{"formula": "inverse spinel MgFe2O4", "sg": "#74", "xc": "r²SCAN+D4", "Fe spin moment [μ_B]": 3.79, "lab value": "MgFe2O4 (spinel, Fd-3m): ordered moment 2.48 μB (for Fe, Fe3+ on octahedral B site, 14 mol% Mg on A sites, neutron diffraction)"}
{"formula": "L12 FeNi3", "sg": "Pm-3m", "xc": "vdW-DF3-opt2", "Fe spin moment [μ_B]": 2.86, "Ni spin moment [μ_B]": 0.67, "lab value": "ordered moment 2.97 μB (Cu3Au type (L1_2), for Fe, 298 K, neutron diffraction and magnetization), ordered moment 0.62 μB (Cu3Au type, for Ni, ordered state)"}
{"formula": "hexagonal FeGe", "sg": "#191", "xc": "PBE0", "Fe spin moment [μ_B]": 2.90, "lab value": "ordered moment 1.5 μB (B35-type hexagonal kagome (CoSn type), single crystal, for Fe, neutron scattering)"}
{"formula": "calcite-type FeBO3", "sg": "R-3c", "case": "on the r2SCAN+U structure", "xc": "r²SCAN with its own U and V", "Fe spin moment [μ_B]": 4.11, "lab value": "ordered moment 4.7 μB (for Fe, at 77 K)"}
{"formula": "Bi3FeMo2O12", "sg": "#15", "xc": "r²SCAN+U", "Fe spin moment [μ_B]": 3.85}
{"formula": "Fe2CoGa", "sg": "#216", "xc": "RPBE", "Fe spin moment [μ_B]": 2.62, "Co spin moment [μ_B]": 1.26}
{"formula": "M-type hexaferrite SrFe12O19", "xc": "r²SCANh", "Fe spin moment [μ_B]": 3.95, "O spin moment [μ_B]": 0.41}
{"formula": "pyrite FeS2", "sg": "Pa-3", "xc": "HSEsol", "Fe spin moment [μ_B]": 0.00}
{"formula": "B27 FeB", "xc": "rVV10", "Fe spin moment [μ_B]": 1.18, "lab value": "ordered moment 1.1 μB (for Fe, 4 K, magnetisation)"}
{"formula": "o-Fe7C3", "sg": "#62", "xc": "r²SCAN+D4", "Fe spin moment [μ_B]": 2.43}
{"formula": "FeGe(OH)6", "sg": "#1", "xc": "PBE+U", "Fe spin moment [μ_B]": 3.50}
{"formula": "FeCr2O4", "sg": "#227", "xc": "BEEF-vdW", "Fe spin moment [μ_B]": 3.19, "Cr spin moment [μ_B]": 2.47}
{"formula": "Fe2VSn", "sg": "#225", "xc": "hybrid DFT (HSE06)", "Fe spin moment [μ_B]": 2.77, "V spin moment [μ_B]": 0.00}
{"formula": "Fe4O5", "sg": "#63", "xc": "r²SCANh", "Fe spin moment [μ_B]": 3.78, "O spin moment [μ_B]": 0.20}
{"formula": "LuFe2O4", "sg": "#166", "xc": "r²SCAN+rVV10", "Fe spin moment [μ_B]": 3.54}
{"formula": "CuFeSe2", "sg": "#111", "xc": "PBE0", "Fe spin moment [μ_B]": 3.65}